Within r2SCAN+rVV10, CaSnTi₂O₆ (space group #99) (remark: doubtful) is found to have a m_h* (harmonic average over directions) of 0.669 mₑ.
Within SevenNet-l3i5 (machine-learned potential), Y₂CoCu (space group #123) (remark: not the ground state; without LO-TO splitting) is found to have a maximum zone-center phonon frequency (no LO-TO splitting) of 171 1/cm.
Within hybrid DFT (HSE06), RuAl2B2 (space group P4/mbm) is found to have a C33 of 429.6 GPa, a C44 of 63.78 GPa, a Poisson's ratio (Voigt–Reuss–Hill average) of 0.268, a polycrystalline longitudinal sound velocity of 8.288 km s⁻¹, a speed of sound (shear waves, polycrystal) of 4.663 km s⁻¹ and a Debye temperature from elastic constants of 711.5 K.
CdGa₂ (space group #139) (in the InGa₂ lattice) was studied in DFT (LDA), where its DOS within ~0.2 eV of E_F equals 0.388 states/eV per atom and its Fermi-surface average of v_F equals 11.86 10⁵ m/s.
Within DFT (LDA), In₃GaP₃As (space group #8) (remark: doubtful: the gap is so narrow that the bands may be crossed or inverted) is found to have a computed lowest direct bandgap of 0.133 eV.
Within DFT (r2SCAN), YReCo₄ (space group #216) (remark: doubtful: two programs disagree under PBEsol) is found to have a net magnetization of 1.37 μB/atom.
KLi₂IrH₆ (space group #164) was studied in DFT (LDA), where its atomic volume equals 12.5 Å3/atom.
Hg₂Cd₃SSe₄ (space group #160) was studied in DFT (r2SCAN), where its atomic volume equals 28.5 Å3/atom.
rutile VO2 (space group P42/mnm) was studied in OFR2, where its DOS within ~0.2 eV of E_F equals 0.475 states/eV per atom, its near-E_F spin polarization equals 99.91 % and its largest on-site spin moment equals 1.071 μB.
Ba3VN3 (space group Cmcm) (on the lattice of Sr3VN3) was studied in DFT (PBEsol), where its DOS within ~0.4 eV of E_F equals 0.237 states/eV per atom.
Within TM, nitrogen (N) (space group #205) is found to have a computed E_g of 7.34 eV. Measurements on N2 (Pa-3) find an optical gap of 8.5 eV (film, 6 K, VUV absorption).
KZnInCl₆ (space group #149) was studied in SevenNet-0 (machine-learned potential), where its C44 equals 5.39 GPa, its Poisson's ratio (Voigt–Reuss–Hill average) equals 0.325, its polycrystalline longitudinal sound velocity equals 2.955 km s⁻¹, its speed of sound (shear waves, polycrystal) equals 1.505 km s⁻¹ and its Debye temperature from elastic constants equals 163.2 K.
Ti3Sn (space group Pmmn) (+1% uniaxial strain along [001]) was studied in vdW-DF2, where its computed E_g equals 0.00 eV.
Within SevenNet-l3i5 (machine-learned potential), NbZrInC (space group #164) (remark: without LO-TO splitting) is found to have a maximum zone-center phonon frequency (no LO-TO splitting) of 530 1/cm.
Within DFT (LDA), YHfCoGe₂ (space group #119) is found to have a net magnetization of 0.00 μB/atom.
Within hybrid DFT (HSE06), Pb₃HfTi₂O₉ (space group #123) (at 1.5 GPa) is found to have a computed E_g of 2.72 eV.
C₆H₉N₃S₂ (space group #4) (under biaxial strain of -3% in the (001) plane) was studied in rVV10, where its energy difference ΔE with respect to the unstrained lattice equals 1.258 meV atom⁻¹ and its mean in-plane normal stress in the tension-positive convention equals -0.717 GPa.
Within hybrid DFT (HSE06), SiSb₄Te₇ (space group #164) (under biaxial strain of -2.4% in the (0001) plane) is found to have a computed E_g of 0.29 eV.
Within hybrid DFT (HSE06), wurtzite cadmium selenide (+6.75% [112̄0]/[0001] shear strain) is found to have an average nearest-neighbor distance of 2.654 angstrom, a shortest bond length from Cd to its first coordination sphere of 2.654 angstrom and a longest center-to-vertex distance in the Cd coordination polyhedron of 2.669 angstrom.
Within DFT (PBEsol), Sr6Pt2Au (space group P-31m) (+1.2% biaxial strain in the (0001) plane) is found to have an atomic volume of 37.9 Å3/atom.
CH₃N₃O₂S (space group #2) (under uniaxial strain of +3% in the [001] direction) was studied in DFT (LDA), where its m_h* (harmonic average over directions) equals 5.257 mₑ.
Within PET-OMAD-S (machine-learned potential), Mg₂GeSiN₄ (space group #82) is found to have a K_0 of 162 GPa.
LaSc₆AlN₈ (space group #12) was studied in DFT (PBEsol), where its atomic volume equals 11.8 Å3/atom.
BaHSeI (space group P63mc) was studied in DD-PBE0, where its computed lowest direct bandgap equals 5.328 eV.
Within MS-PBEl, TaMo₂Te₆ (space group #12) is found to have a computed E_g of 0.00 eV.
Within r2SCAN+rVV10, calcium astatide (CaAt₂) (space group #164) (remark: doubtful) is found to have an average electron effective mass of 0.20 mₑ.
Within PET-MAD-S 1.6 (machine-learned potential), SnGe₃Si₁₀ (space group #160) is found to have an atomic volume of 21.6 Å3/atom.
Within DFT (PBEsol), lanthanum arsenate (LaAsO₄) (space group #141) is found to have a C33 of 263.5 GPa, a C44 of 40.01 GPa, a Poisson's ratio (Voigt–Reuss–Hill average) of 0.359, a polycrystalline longitudinal sound velocity of 5.656 km s⁻¹, a speed of sound (shear waves, polycrystal) of 2.653 km s⁻¹ and a Debye temperature from elastic constants of 361.6 K.
Within DFT (r2SCAN), Fe₃Co₃Pd₂ (space group #69) (remark: doubtful: it relaxed to a cell whose proportions differ from the given one's by over 8%) is found to have a DOS within ~0.2 eV of E_F of 0.706 states/eV per atom, a near-E_F spin polarization of -66.11 % and a largest on-site spin moment of 3.204 μB.
NiPd5Si3 (space group I-4m2) (-1% uniaxial strain along [100]) was studied in DFT (r2SCAN), where its DOS within ~0.2 eV of E_F equals 0.479 states/eV per atom, its energy difference ΔE with respect to the unstrained lattice equals 0.911 meV atom⁻¹ and its axial stress under uniaxial loading (tensile positive) equals -1.562 GPa.
Within DFT (LDA), SrPbGe₂O₆ (space group #225) (under uniaxial strain of -0.75% in the [111] direction) is found to have an atomic volume of 11.0 Å3/atom.
Within hybrid DFT (HSE06), CuPS₃ (space group #136) is found to have a computed lowest direct bandgap of 2.557 eV and a m_h* (harmonic average over directions) of 1.207 mₑ. As measured, it has a band gap of 2.2 eV (298 K, UV-vis diffuse reflectance).